First-principles data

[r2SCAN] Mn3WFe2B4 (No. 38): net magnetization = 1.03 μ_B/atom
[HSEsol] TaMo4N5 (No. 38), neutral V_Mo (site 4 of 4), periodic cell with 50 atoms: density of states within about 0.4 eV of the Fermi energy = 0.350 states/eV per atom
[r²SCAN+D3(BJ)] Zr3GeO (No. 63), (100) surface plane, film 3.5 angstroms in thickness: surface formation energy = 1.98 J m-2
[HSE06] TiNbV (No. 129), (110) surface plane, film 8.9 angstroms in thickness: calculated VBM–CBM gap = 0.00 eV
[BEEF-vdW] Pu3Si2 (No. 127), Al_Si, 1/12 substitution: density of states within about 0.4 eV of the Fermi energy = 2.768 states/eV per atom, degree of spin polarisation around EF = 77.22 %, total spin moment per cell = 101.7 μ_B, maximum atom-resolved spin moment = 5.472 μ_B
[HSE06] Co2ZnSn4 (No. 166), (10-11) surface plane, film 3.6 angstroms in thickness (remark: doubtful): density of states within about 0.2 eV of the Fermi energy = 0.443 states/eV per atom
[PBEsol+DMFT] Ti2As (No. 139): largest long-lived d-shell local moment in the paramagnetic state = 0.199 μ_B, largest instantaneous d-shell magnetic moment = 1.657 μ_B, quasiparticle mass enhancement = 1.248
[r2SCAN] CaIrSn (No. 157): density of states within about 0.4 eV of the Fermi energy = 0.462 states/eV per atom
[PBEsol] Sr5Cu2O8 (I4/mmm), neutral O vacancy, 45-atom cell (remark: doubtful): total spin moment per cell = 0.445 μ_B, maximum atom-resolved spin moment = 0.226 μ_B
[GAM] BaMnCO3F2 (No. 176), neutral V_Mn, supercell size: 48 atoms, reference: pure elements (remark: doubtful: it includes the strain energy of another functional's geometry): formation energy = 3.91 eV
[PET-OMAD-S (machine-learned potential)] NbRh2Al (No. 123), neutral Rh_Al, supercell size: 32 atoms, reference: pure elements: formation energy = 2.98 eV
[r²SCAN+SOC] CdHgS2 (I-42d), Ga substituting for Cd, 1 in 8: calculated largest energy gap near the Fermi level = 0.577 eV, calculated energy separation between the highest filled and lowest empty states = 0.000 eV
[PET-MAD-S 1.6 (machine-learned potential)] MgLaY (No. 107), (100) surface plane, film 7.5 angstroms in thickness: surface formation energy = 0.91 J m-2
[PBEsol] TaNb2Mo3 (Amm2): density of states within about 0.2 eV of the Fermi energy = 0.632 states/eV per atom
[PBEsol] MgNi5, thin (010)-oriented layer, ≈11-Å-thick layer: lattice constant a = 3.531 Å, unit-cell parameter b = 3.557 Å, average nearest-neighbor distance ⟨dNN⟩ = 2.467 Å, geometric thickness (center to center of the outermost atoms) = 8.924 Å
[PBEsol] K4Ta3NbO12 (No. 229), neutral O_i, supercell size: 40 atoms, reference: pure elements: formation energy = 1.70 eV
[HSE06] In5P2As2Sb (Cm), (010) surface, 4.3 Å film: surface formation energy = 0.43 J m-2
[mBEEF] BS2 (P21/c), C substituting for B (site 2 of 2), 1 in 8 (remark: doubtful: it includes the strain energy of another functional's geometry): substitution energy E_sub = 3.45 eV
[optB88-vdW] Sc4ZrRh5 (No. 123), (110) surface plane, film 6.8 angstroms in thickness: electron work function = 4.32 eV
[r²SCAN+rVV10] RuPtNi2Al2 (No. 99), (110) surface plane, film 7.9 angstroms in thickness: density of states within about 0.2 eV of the Fermi energy = 0.710 states/eV per atom
[BEEF-vdW] VCr2Mn3 (No. 123), (110) surface plane, film 9.9 angstroms in thickness (remark: doubtful: it includes the strain energy of another functional's geometry): surface formation energy = 2.99 J m-2
[LDA] Au4GaSnSb2 (No. 139), (100) surface plane, film 11.2 angstroms in thickness: electron work function = 4.82 eV
[PBEsol+U] zinc oxide (No. 216), Ni_Zn, 1/27 substitution: total spin moment per cell = 2.074 μ_B, maximum atom-resolved spin moment = 1.734 μ_B
[r2SCAN] MgSc2Pd3 (No. 164), (10-10) surface plane, film 4.0 angstroms in thickness: average nearest-neighbor distance ⟨dNN⟩ = 2.635 Å, slab thickness between the outermost nuclei = 2.808 Å, shortest interatomic distance d_min = 2.575 Å
[HSE06] Co4PdNi (No. 38), (110) surface plane, film 5.4 angstroms in thickness (remark: doubtful: the cells may be in different spin or electronic states, so their differences needn't come from the stated change): density of states within about 0.2 eV of the Fermi energy = 0.220 states/eV per atom, degree of spin polarisation around EF = -5.46 %, maximum atom-resolved spin moment = 2.325 μ_B
[HISS] zinc blende mercury sulfide, Zn_Hg, 1/16 substitution: calculated largest energy gap near the Fermi level = 0.960 eV, calculated energy separation between the highest filled and lowest empty states = 0.960 eV; vs measured: HgS (F-43m): optical gap = 0.54 eV (film, absorption edge from transmission and reflection)
[r2SCAN] Ca6YSe8 (No. 225), neutral H_i, supercell size: 30 atoms, reference: pure elements: formation energy = -0.46 eV
[SG4] Au4In2Sb (P21/m), neutral In interstitial, 28-atom cell: density of states within about 0.4 eV of the Fermi energy = 0.387 states/eV per atom
[r2SCAN] Pd2Sn (No. 62), Pb_Sn, 1/8 substitution: density of states within about 0.4 eV of the Fermi energy = 0.342 states/eV per atom
[MACE-MPA-0 (machine-learned potential)] Ti5Nb2 (No. 15), (001) surface plane, film 5.4 angstroms in thickness (remark: doubtful: the cells may differ in a second way, such as a distortion that only some of them made, so their differences needn't come from the stated change): surface formation energy = 1.89 J m-2
[r²SCAN+rVV10] Ba2SrSn2Sb4 (C2/m), (010) surface, 10.7 Å film: CBM depth below vacuum = 3.19 eV
[r2SCAN] Mg2NbAs3 (No. 36): density ρ = 4.273 g/cm3, average nearest-neighbor distance ⟨dNN⟩ = 2.557 Å, unit-cell parameter b = 7.748 Å, mean separation ⟨d⟩ between niobium and its 4 closest neighbors = 2.519 Å